Crystal & Symmetry & System & measured & Method & Remark & Result \\
\hline
MgMnO3 & C2/m & - & - & hybrid DFT (HSE06) & - & calculated direct band gap 2.91 eV; mass density 4.07 g/cm³; energy relative to competing phases 90 meV per atom \\
V$_3$TcO$_6$ & R3 & - & - & r²SCAN+U & - & calculated band gap E$_g$ 0.6 eV \\
BiZn6IO8F8 & P2/m & - & - & r²SCAN+rVV10 & - & bulk modulus K 134 GPa \\
NaBiS2 & Cmme & - & - & r²SCAN+rVV10 & - & mass density 5.28 g/cm³; energy relative to competing phases -92 meV per atom; atomization energy per atom 3.34 eV/atom \\
ZnGaAl$_2$SiN$_5$ & P2$_1$ & (001)-oriented surface & - & DFT (r2SCAN) & - & surface energy 2.1 J/m^2 \\
Ca$_2$BN$_2$H & Pnma & - & - & DD-r²SCANH & - & calculated band gap E$_g$ 4.9 eV \\
tungstic oxide & P-42$_1$m & - & WO3 (P21/c): smallest direct gap 3.5 eV (direct optical gap, photoelectrochemical) & hybrid DFT (HSE06) & - & calculated direct band gap 3.20 eV \\
RbMgSiTe$_3$ & C2/m & - & - & r²SCAN+rVV10 & - & shear modulus of elasticity 15 GPa; tensile modulus 37 GPa \\
Hf$_3$Si$_2$N$_2$ & P6$_3$/mmc & - & - & DFT (r2SCAN) & - & formation energy from the elements -1.1 eV/atom \\
TaMnAl & Cmcm & - & - & DFT (r2SCAN) & - & rms group velocity of electrons at the Fermi energy 1.80 10⁵ m/s; Drude plasma frequency for E ∥ a 2.01 eV; ω$_p$ (E ∥ b) 1.49 eV; ħω_p,c 1.94 eV \\
distorted antiperovskite Ca$_3$AsN & - & - & - & DFT (r2SCAN) & - & formation energy from the elements -1.3 eV/atom \\
Zn$_4$Te$_3$Se & P-43m & - & - & DFT (r2SCAN) & - & r2SCAN high-frequency relative permittivity 7.52 \\
SnGe3O8 & Cmmm & - & - & DFT (r2SCAN) & - & mass density 6.44 g/cm³; energy relative to competing phases 38 meV per atom; atomization energy per atom 4.93 eV/atom \\
TaW$_7$ & Im-3m & (310)-oriented surface & - & DFT (r2SCAN) & - & surface energy 4.0 J/m^2 \\
Mo$_2$ReIr & P2$_1$/m & spin-paired calculation & - & DFT (r2SCAN) & - & mean atomic volume 15 Å³/atom \\
Ni$_2$Zn$_3$Ge & Fd-3m & - & - & r²SCAN+rVV10 & - & formation energy from the elements -0.2 eV/atom \\
Nd1 Rh6 Sb4 & P-6m2, #187 & - & - & DFT (r2SCAN) & - & shear modulus of elasticity 52 GPa; tensile modulus 142 GPa \\
kyawthuite (BiSbO4) & C2/c & (100) surface & - & DFT (r2SCAN) & - & ionization potential (IP) 5.6 eV \\
(C$_{16}$H$_{17}$ONSe)(C$_{16}$H$_{17}$O$_2$N) & P1 & - & - & r²SCAN+D4 & - & shear modulus of elasticity 5 GPa; tensile modulus 12 GPa \\
1T-titanium ditelluride & - & (0001)-oriented surface & TiTe2 (1T-CdI2 type, P-3m1): work function 5.5 eV ((001) face, very-low-energy electron diffraction) & r²SCAN+rVV10 & - & work function Φ 5.0 eV \\
beryllium carbonate & R-3 & (0001)-oriented surface & - & r²SCAN+rVV10 & - & surface energy 0.5 J/m^2 \\
Cs$_2$KCa$_2$F$_7$ & I4/mmm & - & - & r²SCAN+rVV10 & - & magnetic moment 0.0 μB/atom \\
BaV$_{10}$O$_{15}$ & Cmce & - & - & r²SCAN+U & the magnetic order is undecided & largest atomic magnetic moment 1.75 μB; saturation magnetic polarisation J$_s$ 0.00 T; energy advantage of parallel spin alignment over the best alternative arrangement -58 meV per magnetic atom \\
MgS & P63/mmc & - & MgS (rocksalt, Fm-3m): formation enthalpy -347.2 kJ/mol (298 K) & DFT (r2SCAN) & - & formation energy from the elements -1.7 eV/atom \\
Ta3WSiB4 & Pmmn & element: Si & - & DFT (r2SCAN) & - & E$_{surf}$ for the lowest-energy termination of the most easily formed face 1.82 J/m^2; work function Φ for the most stable facet and termination 4.68 eV \\
Ca$_4$CdO$_5$ & C2/m & - & - & DFT (r2SCAN) & - & formation energy from the elements -2.8 eV/atom \\
Nb$_2$FeAl$_3$ & P4$_3$32 & - & - & DFT (r2SCAN) & - & transport spin polarization (negative if minority spins dominate) 0.00 %; smallest principal value of the plasma frequency tensor 1.02 eV; ħω_p (largest principal component) 1.02 eV; ρλ product 55.1 10⁻¹⁶ Ω m²; ρ$_{0λ}$ along the optimal transport axis 55.1 10⁻¹⁶ Ω m²; ρλ along the worst axis 55.1 10⁻¹⁶ Ω m² \\
Mn5Al8 & C2/m & - & - & DFT (r2SCAN) & - & bulk modulus K 99 GPa \\
Bi$_4$Te$_5$S & Cm & - & - & vdW-DF-cx & - & mass density 7.66 g/cm³; energy relative to competing phases 26 meV per atom \\
CrTa$_5$S$_4$ & Aem2 & (010)-oriented surface & - & DFT (r2SCAN) & - & surface energy 0.1 J/m^2 \\
ringwoodite (magnesium orthosilicate) & - & (110)-oriented surface & - & r²SCAN+rVV10 & - & surface energy 2.2 J/m^2 \\
Co3As & Fm-3m & - & - & DFT (r2SCAN) & - & bulk modulus K 186 GPa \\